DFT results

According to r²SCAN, Ba₆Y₆RhPd₂₄Zn₈ (No. 221) has a volume of 20 Å^3/atom.
At the HSE06 level, AlCrO₃ (No. 148) shows a volume of 9 Å^3/atom.
According to r2SCAN+U, CoZr₄(AsO₄)₆ (No. 7) has a volume of 16 Å^3/atom.
According to r2SCAN+rVV10, Cs₆SnO (No. 160) has a volume of 54 Å^3/atom.
At the r²SCAN level, Na₂CaMn₂V₂SiO₁₂ (No. 142) shows a volume of 11 Å^3/atom.
According to r²SCAN, Hf₆Nb₂C₇ (No. 225) has a volume of 13 Å^3/atom.
At the r²SCAN level, NaSrAg (No. 63) shows a volume of 34 Å^3/atom.
At the r2SCAN+U+rVV10 level, LiTiV₂F₁₅ (No. 4) shows a volume of 12 Å^3/atom.
At the r²SCAN level, CuAu₂ (No. 139) shows a volume of 16 Å^3/atom.
At the r²SCAN level, Li5AlF8 (P63mc) shows a volume of 9 Å^3/atom.
At the r²SCAN level, Ba₄Ni₃O₁₀ (No. 64) shows a volume of 14 Å^3/atom.
According to r²SCAN, PtCu3N (Pm-3m) has a volume of 11 Å^3/atom.
At the r²SCAN level, Ca₃Hf₅C₅O₃ (No. 123) shows a volume of 13 Å^3/atom.
At the r²SCAN level, TiHg₃ (No. 63) shows a volume of 22 Å^3/atom.
At the r²SCAN level, GeO₂ (No. 62) shows a volume of 10 Å^3/atom. Experiment gives GeO2 (P42/mnm) a volume of 9.22 Å³/atom (diffraction).
At the HSE06 level, In4GaAs5 (I-4) shows a volume of 27 Å^3/atom.
According to r2SCAN+rVV10, WMoTe₄ (No. 31) has a volume of 26 Å^3/atom.
At the r²SCAN level, Hg₂Pd₂O₇ (No. 227) shows a volume of 12 Å^3/atom.
According to r²SCAN, HfZrO₄ (No. 12) has a volume of 15 Å^3/atom.
According to r²SCAN, CaLa₂Cu₆ (No. 191) has a volume of 20 Å^3/atom.
According to r²SCAN, Ti₃ZnGa₈ (No. 123) has a volume of 15 Å^3/atom.
At the r2SCAN+rVV10 level, CsMgSiTe₃ (No. 60) shows a volume of 37 Å^3/atom.
According to r²SCAN, Ti₉Si₅Te₂ (No. 14) has a volume of 16 Å^3/atom.
According to r²SCAN, CuHg₂GaS₄ (No. 82) has a volume of 22 Å^3/atom.